Computed values

With DFT-PBE, we obtain for tin germanide (SnGe$_3$) (space group P6$_3$mc) (+3% strain applied along the [0001] axis) a near-Fermi-level density of states (DOS, window half-width ≈ 0.2 eV) of 0.081 states/eV per atom, a ΔE vs. the undeformed cell of 7.610 meV per atom and a uniaxial stress (tension positive) of 3.018 GPa.

Calculations on 2H-WSe$_2$ ((0001) plane strained biaxially by -1%) with PBE+D3(BJ) yield a mean atomic volume of 19.5 A^3/atom. Experimentally, unstrained WSe2 (P63/mmc) has a volume of 20.26 Å³/atom (diffraction).

Calculations on lanthanum aluminum oxide (LaAlO$_3$) (space group Imma) with DFT-r2SCAN yield an E − E(Pm$\bar{3}$m) of -2.78 meV per atom.

With DFT-r2SCAN, we obtain for Ga$_8$P$_3$As$_5$ (space group P2) a cell parameter a of 7.899 Å, a cell length b of 5.582 Å, a c of 8.825 Å, a density of 4.892 g/cc, an average nearest-neighbor distance of 2.397 Å and a ∠(a, c) of the conventional cell of 116.5 °.

Calculations on intermetallic TiRu$_2$Al (space group P4/mmm) with DFT-PBE yield a near-Fermi-level density of states (DOS, window half-width ≈ 0.2 eV) of 0.642 states/eV per atom and a mean Fermi velocity ⟨v$_F$⟩ of 3.767 10⁵ m/s.

Calculations on InGaAl2Sb4 (space group P1) (P1 order with 54% unlike pairs) with PET-OMat-S (machine-learned potential) yield an energy relative to the Cm ordering with 46% unlike pairs of 4.017 meV per atom.

With DFT (LDA), we obtain for cadmium tin sulfide (CdSn$_3$S$_4$) (space group P4mm) (2 GPa) a mean atomic volume of 20.8 A^3/atom.

Calculations on gallium aluminum antimonide (Ga$_2$AlSb$_3$) (space group I$\bar{4}$m2) with DFT-PBEsol yield a frequency of the lowest Γ-point optical mode (negative values denote imaginary frequencies) of 48.28 cm-1.

With DFT-PBEsol, we obtain for tin titanium oxide (SnTi$_3$O$_8$) (space group P$\bar{4}$) (remark: doubtful) an electron band mass of 1.88 m0.

Calculations on lanthanum lead bromide (La$_5$Pb$_3$Br) (space group P6$_3$/mcm) (cell parameters taken from La$_5$Pb$_3$Cl) with PET-OMat-S (machine-learned potential) (remark: without LO-TO splitting) yield an ω$_{max}$(Γ) of 163 cm-1.

Calculations on cesium zinc vanadium oxide (CsZnVO$_4$) (space group Pna2$_1$) with DFT-r2SCAN yield a magnetization M of 0.00 μB per atom.

With DFT-PBEsol, we obtain for CdZn3S2Te2 (space group Cmm2) (+1.5% uniaxial strain along [001], other dimensions held) an electron band mass of 0.10 m0.